DFT results

perovskite potassium trifluoromagnesate, uniaxial strain ∥ [110]: -1.5% by GGA-PBEsol (remark: without LO-TO splitting) => highest phonon wavenumber at q = 0 (without LO–TO splitting) 490 cm⁻¹ [lab value: unstrained KMgF3 (Pm-3m): highest zone-centre phonon = 456.7 cm⁻¹ (single crystal, infrared reflectivity at room temperature)]
TaNbN2 in Pm by PET-OMat-S (machine-learned potential) (remark: without LO-TO splitting) => highest phonon wavenumber at q = 0 (without LO–TO splitting) 662 cm⁻¹
Cl6CsKTe in F-43m by GGA-PBE (remark: without LO-TO splitting) => highest phonon wavenumber at q = 0 (without LO–TO splitting) 275 cm⁻¹
Cr3GaO in Pm-3m by r²SCAN (remark: without LO-TO splitting) => highest phonon wavenumber at q = 0 (without LO–TO splitting) 552 cm⁻¹
AgBrClLi in P4/mmm, (100) in-plane biaxial strain of +1.2% by PBE+D3 (remark: without LO-TO splitting) => highest phonon wavenumber at q = 0 (without LO–TO splitting) 163 cm⁻¹
CNTi2 in R-3m by GGA-PBEsol (remark: without LO-TO splitting) => highest phonon wavenumber at q = 0 (without LO–TO splitting) 713 cm⁻¹
TiW in Cmmm, under biaxial strain of +1.6% in the (010) plane, other dimensions fixed by EAM (force field) (remark: without LO-TO splitting) => highest phonon wavenumber at q = 0 (without LO–TO splitting) 261 cm⁻¹
cinnabar mercury(II) telluride in P3_121 by PW91 (remark: without LO-TO splitting) => highest phonon wavenumber at q = 0 (without LO–TO splitting) 159 cm⁻¹ [lab value: HgTe (zinc blende, F-43m): highest zone-centre phonon = 116 cm⁻¹ (film, 1.5 K, resonant Raman scattering)]